DFT (r2SCAN) run on CaAs (calcium arsenide) [P6̄2m, #189] finished: a-axis length = 7.871 angstrom, lattice parameter c = 5.926 angstrom, density ρ = 3.604 g/cm3, average distance from each atom to its closest neighbor = 2.774 angstrom, average distance from Ca to its 6 nearest neighbors = 3.024 angstrom [experimental value: a = 7.858, c = 5.921 Å (diffraction)]
DFT (r2SCAN) run on SnSi3 [P3m1], Ge substituting for Si (site 3 of 9), 1 in 27 finished: a-axis length = 4.031 angstrom, lattice parameter c = 20.10 angstrom, doped-site bond distance d_avg, averaged over the 4 nearest neighbours = 2.521 angstrom, change in average atomic volume = 0.282 %